## LuReNiAl (F-43m, no. 216), under biaxial strain of +3.6% in the (001) plane
GGA-PBEsol results
calculated band gap: 0.00 eV

## TaSTe (R3m, no. 160)
LDA results
formation energy: -0.83 eV per atom

## GeTeSe4 (Cmmm, no. 65), under 1.5 GPa
GGA-PBEsol results
calculated band gap: 0.00 eV

## CdZnSeTe (P3m1, no. 156), under biaxial strain of +2.25% in the (11-20) plane
LAK results
calculated smallest direct gap: 1.134 eV

## FeCoNi2 (Cmmm, no. 65), cell parameters taken from FeCoPt2
PW91 results
density of states within about 0.2 eV of the Fermi level: 0.993 states/eV per atom
mean Fermi velocity: 2.801 10⁵ m/s
spin polarisation near the Fermi level: -64.93 %
largest spin moment on one atom: 3.003 μB

## HfTiN (Cmmm, no. 65), under uniaxial strain of -1.2% in the [010] direction
MACE-MPA-0 (machine-learned potential) results
volume: 13.9 Å³ per atom

## matlockite-type PbFBr
GGA-PBEsol results
calculated band gap: 2.51 eV

## TlGaSSe (P4/mmm, no. 123)
PET-OMat-S (machine-learned potential) results
bulk modulus: 51 GPa

## NbW2ReSe8 (Pmm2, no. 25)
GGA-PBE results
calculated smallest direct gap: 0.973 eV

## RuPtPdNi (Pmmm), +4.5% shear strain between [001] and [010]
GGA-PBEsol results
remark: doubtful
mean Fermi velocity: 2.945 10⁵ m/s

## Ge2SbScTe5 (P3m1, no. 156)
SCAN results
hole mass (harmonic mean over directions): 0.100 m_e

## ordered Ta0.5Nb0.5N (P-6, no. 174)
GGA-PBE results
remark: doubtful: it includes the strain energy of another functional's geometry
formation energy: -1.10 eV per atom

## In5Al2PAs6 (Imm2, no. 44)
SCAN results
remark: doubtful: it includes the strain energy of another functional's geometry
formation energy: -0.39 eV per atom

## Fe2CoNi5 (Pmmm, no. 47)
SevenNet-0 (machine-learned potential) results
remark: without LO-TO splitting
highest zone-center phonon frequency: 281 cm⁻¹

## cubic perovskite rubidium zinc fluoride, under biaxial strain of +1% in the (110) plane
r²SCAN results
remark: doubtful
hole mass (harmonic mean over directions): 1.245 m_e

## SnGe4Si7 (Cm, no. 8), uniaxially strained by +2.25% along [010], zero transverse strain
GGA-PBE results
energy relative to the unstrained cell: 5.077 meV/atom
uniaxial stress, positive in tension: 3.137 GPa

## Nb2O5 (Pmmn)
MACE-MPA-0 (machine-learned potential) results
volume: 14.7 Å³ per atom
measured: Nb2O5 (C2/c): volume 11.91 Å³/atom (diffraction)

## CrMoN2 (P-3m1, no. 164), under biaxial strain of +0.5% in the (10-10) plane
GGA-PBE results
remark: doubtful
lattice constant c: 5.425 Å
density: 7.936 g/cm³
mean distance to the nearest neighbour: 2.077 Å
shortest distance from N to its first shell of neighbours: 2.046 Å
longest distance from N to its first shell of neighbours: 2.174 Å
strain normal to the (10-10) plane: -0.324 %

## Co3Pt2Cu3Al8 (Pmm2, no. 25), under biaxial strain of +2.4% in the (001) plane
GGA-PBEsol results
density of states within about 0.4 eV of the Fermi level: 0.382 states/eV per atom
spin polarisation near the Fermi level: -0.58 %
largest spin moment on one atom: 0.527 μB
energy relative to the unstrained cell: 5.515 meV/atom
mean in-plane stress, positive in tension: 3.396 GPa

## Li2GeMoO6 (R-3, no. 148)
r²SCAN results
remark: doubtful
mean electron effective mass: 1.63 electron masses

## Yb2SO (P4/mmm, no. 123), under biaxial strain of +2% in the (001) plane
r²SCAN results
volume: 18.4 Å³ per atom

## ordered In0.5Ga0.5N (Cm, no. 8), under uniaxial strain of +3% in the [100] direction
RPBE results
remark: doubtful: the gap is so narrow that the bands may be inverted
mean electron effective mass: 0.05 electron masses

## TaTi3Si4 (Pmmm, no. 47), under uniaxial strain of -0.8% in the [100] direction
PET-OMAD-S (machine-learned potential) results
energy relative to the unstrained cell: 0.321 meV/atom
uniaxial stress, positive in tension: -0.876 GPa

## Hg2Zn2SeSTe2 (P3m1), +3% uniaxial strain along [0001], other dimensions held
GGA-PBEsol results
mean distance to the nearest neighbour: 2.528 Å
shortest distance from Se to its first shell of neighbours: 2.471 Å
longest distance from Se to its first shell of neighbours: 2.684 Å

## hcp Rb (P63/mmc)
PET-OMAD-S (machine-learned potential) results
remark: without LO-TO splitting
highest zone-center phonon frequency: 56 cm⁻¹

## ordered GaTe0.5Se0.5 (R3m, no. 160), under biaxial strain of -3.6% in the (0001) plane
GW (G0W0 from PBEsol) results
calculated smallest direct gap: 1.868 eV
measured: GaTe0.5Se0.5 (alloy, monoclinic, C2/m): band gap 1.8 eV (nanostructure, photoluminescence)

## AlGaMgO4 (R3m, no. 160), under biaxial strain of +1.2% in the (11-20) plane
GGA-PBEsol results
mean electron effective mass: 0.30 electron masses

## VCuCl2F (P2/m, no. 10)
GGA-PBEsol results
formation energy: -1.07 eV per atom

## YRu2P2 (I4/mmm), -2% uniaxial strain along [001]
r²SCAN results
density of states within about 0.2 eV of the Fermi level: 0.341 states/eV per atom
energy relative to the unstrained cell: 4.383 meV/atom
uniaxial stress, positive in tension: -4.592 GPa

## ZrOs2 (P63/mmc, no. 194), under 4.5 GPa
r²SCAN results
volume: 16.5 Å³ per atom
measured: ZrOs2 (P63/mmc) at ambient pressure: volume 16.57 Å³/atom (diffraction)

## FeCo2NiB2 (Cm, no. 8), +2.4% [010]/[100] shear strain
GGA-PBEsol results
net magnetic moment: 0.61 μB per atom

## TiMnS4 (P21/c)
GGA-PBEsol results
formation energy: -0.76 eV per atom